Simulation summary

We ran HISS+SOC on a sheet of PtTe$_{2}$ [No. 186] (1-layer) and found that its calculated E$_{g}$ is 0.73 eV. In the lab, PtTe2 (1T monolayer, P-3m1) shows a band gap of 0.51 eV (monolayer, film, scanning tunneling spectroscopy). We ran r2SCAN+rVV10 on the (001) surface of Zr3CoGe2 [Pnma] (10.4 Å film) and found that its calculated E$_{g}$ is 0.00 eV. When a (101) slab of Mn$_{3}$B$_{2}$ [No. 127] (t$_{film}$ = 7.7 Å) is calculated with HSE06, the calculated E$_{g}$ is 0.00 eV. We ran HSE06 on CaMg$_{3}$O$_{8}$ [No. 148] and found that its calculated E$_{g}$ is 5.60 eV.